{"compound": "cubic Fe3ZnN", "space_group": "Pm-3m, no. 221", "method": "GGA-PBE", "theoretical band gap [eV]": 0.00}
{"compound": "hexagonal chromium disilicide", "system": "uniaxially strained by -1.2% along [0001]", "method": "r2SCAN meta-GGA", "remark": "without LO-TO splitting", "ω_max(Γ) [1/cm]": 501, "measured": "CrSi2 (P6222): highest zone-centre phonon 456 cm⁻¹ (the highest Raman-active mode, at 295 K, by Raman spectroscopy, on a single crystal)"}
{"compound": "A15 niobium-germanium", "method": "SCAN", "electronic DOS in a window of about ±0.2 eV centered on the Fermi energy [states/eV per atom]": 1.322}
{"compound": "cubic Sr2ZrTiO6", "space_group": "Fm-3m, no. 225", "method": "GGA-PBE", "remark": "doubtful: it includes the strain energy of another functional's geometry", "formation energy [eV per atom]": -3.18}
{"compound": "tetragonal GaInAl2N4", "space_group": "P4/mmm, no. 123", "method": "r2SCAN meta-GGA", "theoretical band gap [eV]": 1.77}
{"compound": "orthorhombic ordered Sn0.125Si0.875", "space_group": "Amm2, no. 38", "system": "+2% (001) biaxial strain, out-of-plane dimension fixed", "method": "CHGNet 0.3.0 (machine-learned potential)", "E_strained − E_unstrained [meV/atom]": 6.611, "mean biaxial stress (tension positive) [GPa]": 2.193}
{"compound": "tungsten ditelluride", "system": "ultrathin sheet, +0.8% in-plane biaxial strain", "method": "LAK", "ionization energy [eV]": 4.75}
{"compound": "trigonal CoAl2", "space_group": "P-3m1, no. 164", "method": "rVV10", "theoretical band gap [eV]": 0.00}
{"compound": "hexagonal CdZn3B", "space_group": "P6/mmm, no. 191", "system": "6 GPa", "method": "GGA-PBEsol", "remark": "doubtful", "electronic DOS in a window of about ±0.2 eV centered on the Fermi energy [states/eV per atom]": 0.269}
{"compound": "Pb4C3Ge", "space_group": "P-4m2", "system": "-1% biaxial strain in the (001) plane", "method": "r2SCAN meta-GGA", "cell parameter a [Å]": 3.838, "unit cell dimension c [Å]": 11.74, "crystallographic density Dx [g/cm^3]": 9.002, "average distance from each atom to its closest neighbor [Å]": 2.372, "shortest Ge–neighbor distance in the first coordination shell [Å]": 2.711, "largest Ge–ligand distance in the first coordination shell [Å]": 2.711}
{"compound": "orthorhombic GaAlPSb", "space_group": "Pmm2, no. 25", "method": "r2SCAN meta-GGA", "me* [m0]": 0.16}
{"compound": "monoclinic Au2InGaO4", "space_group": "C2/m, no. 12", "system": "uniaxial [001] strain of -3%, laterally clamped", "method": "PET-MAD-S 1.6 (machine-learned potential)", "E_strained − E_unstrained [meV/atom]": 8.191, "uniaxial stress (tension positive) [GPa]": -6.730}
{"compound": "monoclinic GaIn3PSb2As", "space_group": "Pm, no. 6", "method": "GGA-PBEsol", "average volume per atom [Å³/atom]": 29.0}
{"compound": "trigonal Mg2ZnO3", "space_group": "P-3m1, no. 164", "system": "uniaxially strained by +0.8% along [1-100]", "method": "DFT-LDA", "me* [m0]": 0.30}
{"compound": "orthorhombic BeCo2O3", "space_group": "Imm2, no. 44", "system": "-1% biaxial strain parallel to (001)", "method": "GGA-PBE", "largest atomic spin magnetic moment [μ_B]": 2.208, "E_strained − E_unstrained [meV/atom]": 1.003, "mean biaxial stress (tension positive) [GPa]": -1.444}
{"compound": "rhombohedral GaAlO3", "space_group": "R32, no. 155", "system": "-3.6% (11-20) biaxial strain, out-of-plane dimension fixed", "method": "GGA-PBEsol", "average distance from each atom to its closest neighbor [Å]": 1.837, "shortest Ga–neighbor distance in the first coordination shell [Å]": 1.850, "largest Ga–ligand distance in the first coordination shell [Å]": 2.049}
{"compound": "SiGe", "space_group": "P63mc", "system": "-1.5% biaxial strain in the (0001) plane", "method": "Tersoff (force field)", "lowest optical phonon frequency at Γ (imaginary shown as negative) [1/cm]": 75.45}
{"compound": "monoclinic zirconia", "space_group": "P21/c, no. 14", "method": "PBE0@PBE", "theoretical band gap [eV]": 6.31, "measured": "band gap 5.5 eV"}
{"compound": "orthorhombic Pb3HfTi2O9", "space_group": "Cmmm, no. 65", "system": "2 GPa", "method": "GGA-PBEsol", "average volume per atom [Å³/atom]": 12.6}
{"compound": "trigonal ordered In0.5Ga0.5P", "space_group": "P3m1, no. 156", "system": "+1.5% [11-20]/[1-100] shear strain", "method": "CHGNet 0.3.0+D3(BJ) (machine-learned potential)", "lowest optical phonon frequency at Γ (imaginary shown as negative) [1/cm]": 19.31}
{"compound": "orthorhombic titanium orthosilicate", "space_group": "Cmmm, no. 65", "method": "GGA-PBEsol", "K0 [GPa]": 256}
{"compound": "rhombohedral YInGa2O6", "space_group": "R3, no. 146", "method": "MACE-MPA-0 (machine-learned potential)", "remark": "without LO-TO splitting", "ω_max(Γ) [1/cm]": 604}
{"compound": "6H-zinc sulfide", "system": "P63mc (form 2) before relaxation", "method": "HSE06 hybrid DFT", "theoretical min. direct gap [eV]": 3.424, "measured": "band gap 3.84 eV (6H)"}
{"compound": "rhombohedral ordered Sc0.5In0.5N", "space_group": "R-3m, no. 166", "system": "+2% (0001) biaxial strain, out-of-plane dimension fixed", "method": "GGA-PBE", "mean biaxial stress (tension positive) [GPa]": 8.371}
{"compound": "WTeSe", "system": "ultrathin sheet, +0.75% in-plane biaxial strain", "method": "Stillinger-Weber (force field)", "remark": "without LO-TO splitting", "ω_max(Γ) [1/cm]": 339}
{"compound": "trigonal VWS2Se2", "space_group": "P3m1, no. 156", "system": "constrained to the TaWS2Se2 lattice", "method": "DFT-LDA", "net magnetic moment μ [μ_B/atom]": 0.08}
{"compound": "monoclinic ordered SnSe0.5Te1.5", "space_group": "Pm, no. 6", "method": "r²SCAN+rVV10", "theoretical band gap [eV]": 0.00}
{"compound": "cubic Mo4AlSe8", "space_group": "F-43m, no. 216", "method": "MACE-MPA-0 (machine-learned potential)", "remark": "without LO-TO splitting", "ω_max(Γ) [1/cm]": 316}
{"compound": "trigonal ordered Ge0.125Si0.875C", "space_group": "P3m1, no. 156", "system": "uniaxially strained by -0.75% along [0001]", "method": "GGA-PBE", "hole eff. mass (directional harmonic avg.) [m0]": 0.643, "E_strained − E_unstrained [meV/atom]": 0.993, "uniaxial stress (tension positive) [GPa]": -3.874}
{"compound": "HfTi3Si8", "space_group": "Amm2", "method": "r2SCAN meta-GGA", "average volume per atom [Å³/atom]": 14.7}
{"compound": "trigonal ordered W0.5Mo0.5Se2", "space_group": "P-3m1, no. 164", "system": "uniaxially strained by -0.5% along [11-20]", "method": "PBE+D3(BJ)", "strain averaged over the two transverse directions [%]": 0.092}
{"compound": "cubic FePtNi6", "space_group": "Fm-3m, no. 225", "system": "+2% (111) biaxial strain, out-of-plane dimension fixed", "method": "GGA-PBE", "net magnetic moment μ [μ_B/atom]": 0.87}